DFT results

When NdIr2 (space group Fd-3m) is calculated with HSE06, the theoretical energy band gap is 0.0 eV.

We ran HISS on hexagonal LaRh₂Zn₃ (space group P6/mmm, No. 191) ([11̄00] axis strained uniaxially by -1%) and found that its atomic volume is 18 Å³ per atom.

We ran LDA on tetragonal Pb₄CGe₃ (space group P4̄m2, No. 115) (+3% isotropic strain within the (001) plane) and found that its DOS within ~0.2 eV of EF is 0.269 states/eV per atom.

When trigonal In₆AsSb₅ (space group P3m1, No. 156) is calculated with r2SCAN, the atomic volume is 34 Å³ per atom.

We ran PET-OMAD-S (machine-learned potential) on tetragonal HfCuSiP (space group P4/nmm, No. 129) and found that its bulk elastic modulus is 145 GPa.

We ran HISS+SOC on rhombohedral Al₇P₃As₃Sb (space group R3m, No. 160) (using the Ga₇P₃As₃Sb cell parameters) and found that its theoretical energy band gap is 0.7 eV.

When orthorhombic Ga₅AlN₆ (space group Cmmm, No. 65) is calculated with PBEsol, the bulk elastic modulus is 238 GPa.

We ran r2SCAN on tetragonal BaAg₂AuZn (space group I4mm, No. 107) and found that its atomic volume is 24 Å³ per atom.

We ran HISS on AgZnVO4 (space group I-4) (+1.6% biaxial strain in the (100) plane) (remark: without LO-TO splitting) and found that its ω_max(Γ) is 923 cm⁻¹.

When Pb4CdTe5 (space group I4/mmm) is calculated with HSE06, the theoretical Eg^dir is 1.335 eV.

When tetragonal Li₂O (space group P4₂/mnm, No. 136) (+3% isotropic strain within the (001) plane) is calculated with HSEsol, the theoretical Eg^dir is 4.611 eV.

We ran LDA on 1T-PtS₂ (remark: doubtful: it relaxed to a cell whose proportions differ from the given one's by over 8%) and found that its atomic volume is 17 Å³ per atom. As measured, it has a volume of 18.26 Å³/atom (diffraction).

When HfTiSi (space group P4/nmm) is calculated with PET-OMat-S (machine-learned potential), the minimum optical phonon frequency ω_min at the Γ point (imaginary modes negative) is 98.85 cm⁻¹.

We ran HSE06 on orthorhombic TiNbMo (space group Imma, No. 74) (remark: doubtful: it includes the strain energy of another functional's geometry) and found that its formation energy per atom is 0.1 eV/atom.

When orthorhombic W₂Mo₄Co₃Ru (space group Amm2, No. 38) is calculated with PBEsol (remark: doubtful), the formation energy per atom is 0.1 eV/atom.

When La2PtPd (space group Fm-3m) is calculated with r2SCAN, the ρ_calc is 9.821 g/cm^3, the mean nearest-neighbour distance is 3.168 Å, the unit cell dimension a is 7.317 Å and the average of the 8 shortest interatomic distances from the La site is 3.168 Å.